First-principles data

* trigonal Hf2SSe2Te (P3m1): PBE+D3(BJ) lattice constant a 3.705 Å, lattice constant c 12.37 Å
* hexagonal rhenium carbide Re2C (P63/mmc), neutral C vacancy (V_C), 24-atom cell: DFT-r2SCAN mean outward shift of the defect site's first shell of neighbours -0.004 Å, largest shift of a host atom 0.029 Å
* α-zirconium (P63/mmc), Nb at a substitutional site (Nb_Zr), 1 in 36: DFT (LDA) lattice constant a 3.144 Å, lattice constant c 5.074 Å, mean distance from the doped site to its 12 nearest neighbours 3.097 Å, change in volume per atom -0.642 %
* MgCu2-type CaAl2, Pb dopant on an Al site (Pb_Al), 1 in 32: DFT-r2SCAN density of states within about 0.4 eV of the Fermi level 0.446 states/eV per atom
* monoclinic hafnium vanadium oxide HfVO4 (P21), (001) face, 5.0 Å film: vdW-DF-cx computed band gap 0.00 eV
* tetragonal TaPb2SiGe4 (P-42m): DFT-r2SCAN (remark: doubtful: the cell and its end members may not have kept one structure) energy of mixing from Pb3SiGe4 and Ta3SiGe4 in the P-43m structure 18.52 meV/atom
* monoclinic GeSi2N4 (Pm), neutral Si vacancy (V_Si) (site 4 of 4), 28-atom cell: DFT-PBEsol (remark: doubtful) largest spin moment on one atom 0.650 μB
* cubic ordered In0.5Ga0.5 (Pm-3m), (110) face, 10.0 Å film: LDA (VWN) (remark: doubtful: it includes the strain energy of another functional's geometry) surface energy 0.49 J/m2
* aluminum arsenide, film with its surfaces parallel to the (110) planes, about 8 Å thick: PBE0@PBE electron affinity 3.76 eV
* orthorhombic magnesium cadmium zinc telluride MgCdZnTe3 (Imm2): DFT-r2SCAN volume 32.5 Å³/atom
* wurtzite zinc sulphide, (10-10) face, 13.1 Å film: HSE06@PBE ionization energy 6.79 eV; vs experiment: ZnS (phase not stated): ionisation energy = 7.5 eV
* orthorhombic tungsten telluride (Pmn21), 2D form, 2 layers: DFT (LDA) work function 4.62 eV; vs experiment: WTe2 (Pmn21): work function = 4.9 eV ((001) face, laser ARPES)
* HfNbO4 (I-4m2), (100) surface, 7.9 Å film: DFT-PBEsol computed band gap 0.00 eV
* Cu4BiSb3S8 (Pm): DFT-PBEsol volume 20.3 Å³/atom
* YSc2N3 (Immm), (010) surface, 9.3 Å film: HSE03 electron affinity 2.84 eV
* cubic magnesium cadmium gallium oxide MgCdGa4O8 (F-43m), neutral Cd on the Ga site (Cd_Ga), 28-atom cell, from the pure elements: DFT-PBE defect formation energy 3.90 eV
* orthorhombic magnesium gallium aluminum oxide Mg2Ga3AlO8 (Imm2), neutral Ga vacancy (V_Ga) (6-fold site), 28-atom cell: DFT (LDA) net spin moment of the cell 2.999 μB, largest spin moment on one atom 0.374 μB
* hexagonal intermetallic Ru3Ga (P63/mmc), (0001) face, 8.7 Å film: DFT (LDA) density of states within about 0.2 eV of the Fermi level 1.417 states/eV per atom, largest spin moment on one atom 0.000 μB
* trigonal MgZnPI (P3m1), (11-20) face, 6.4 Å film: DFT-HSE06 computed band gap 2.49 eV
* HfTiB2 (P21/m), neutral Ti vacancy, 32-atom cell: DFT-PBE mean outward shift of the defect site's first shell of neighbours 0.059 Å, largest shift of a host atom 0.102 Å
* orthorhombic manganese iron cobalt boride Mn3FeCo4B4 (Amm2): PET-OMat-S (machine-learned potential) transverse speed of sound in a polycrystal 4.011 km/s, elastic Debye temperature 641.7 K
* monoclinic In4Ga2Se5S (Cm), 2D form, 1 layer: r²SCAN+D4 mean electron mass 0.22 m_e
* Mo2SSe3 (P3m1), neutral S-on-Se antisite (site 1 of 3), 24-atom cell: GFN1-xTB (tight binding) (remark: doubtful: it relaxed to a cell whose proportions differ from the given one's by over 8%) computed widest gap near the Fermi level 0.739 eV, computed gap between filled and empty levels 0.739 eV
* CoNiAl2 (P21): EAM (force field) volume 11.7 Å³/atom
* hexagonal ordered Si0.5Sn0.5 (P63mc), (11-20) face, 6.3 Å film, hydrogen-capped: MS2 electron affinity 2.96 eV
* orthorhombic intermetallic Au2AgSn (Cmcm), (001) face, 9.8 Å film: DFT-r2SCAN work function 4.56 eV
* trigonal magnesium cadmium zinc oxide MgCdZn2O4 (P3m1), neutral Mg self-interstitial (Mg_i), 32-atom cell, from the pure elements: DFT-PBEsol defect formation energy -0.85 eV
* monoclinic dicopper tin trisulfide (Cc), (010) face, 17.4 Å film: HSEsol electron affinity 4.95 eV
* Al2GaNb3N8 (Pm): DFT (LDA) volume 13.8 Å³/atom
* NbSSe (P-3m1), sheet, 4 layers: DFT (LDA) work function 5.89 eV
* orthorhombic intermetallic Co3Ir (Imm2): MACE-MPA-0 (machine-learned potential) volume 12.0 Å³/atom
* tetragonal ordered Ga0.8Al0.2P (I-4m2): PET-MAD-S 1.6 (machine-learned potential) elastic constant C44 63.34 GPa, Poisson's ratio (Hill average) 0.243, Vickers hardness (empirical estimate) 7.355 GPa, longitudinal speed of sound in a polycrystal 6.166 km/s, transverse speed of sound in a polycrystal 3.594 km/s, elastic Debye temperature 435.1 K